Formula; Space group; Case; Functional; Remark; Result; observed
Al2InGaO6; P-6m2; -; MACE-MPA-0+D3(BJ) (machine-learned potential); -; "elastic constant C11 260.3 GPa; elastic constant C12 264.8 GPa; elastic constant C13 84.05 GPa; elastic constant C33 268.7 GPa; elastic constant C44 78.39 GPa"; -
Hf3Ta2S2Se8; Cm; -1% equibiaxial strain in (010); PBE; -; density of states within about 0.4 eV of the Fermi level 0.323 states/eV per atom; -
WMoTiSi3; Amm2; -; MACE-MPA-0 (machine-learned potential); -; lowest optical phonon at the zone centre (negative if imaginary) 97.49 cm⁻¹; -
1T-platinum diselenide; -; ε_[1-100] = +1.2%, uniaxial; PBE+D3(BJ); without LO-TO splitting; highest zone-center phonon frequency 215 cm⁻¹; -
vacancy-ordered double perovskite cesium hexachlorostannate; -; -3% equibiaxial strain in (001); PBE; -; volume 34 Å³ per atom; unstrained Cs2SnCl6 (Fm-3m): volume = 30.77 Å³/atom (diffraction)
MgSeO4; Cmcm; -; HSE06@PBE; -; calculated band gap 5.1 eV; -
ZrSeO4; P2/m; P = 7.5 GPa; PET-OMat-S (machine-learned potential); -; volume 12 Å³ per atom; -
calcium cyanamide; R-3m; -; r2SCAN; -; calculated smallest direct gap 4.837 eV; -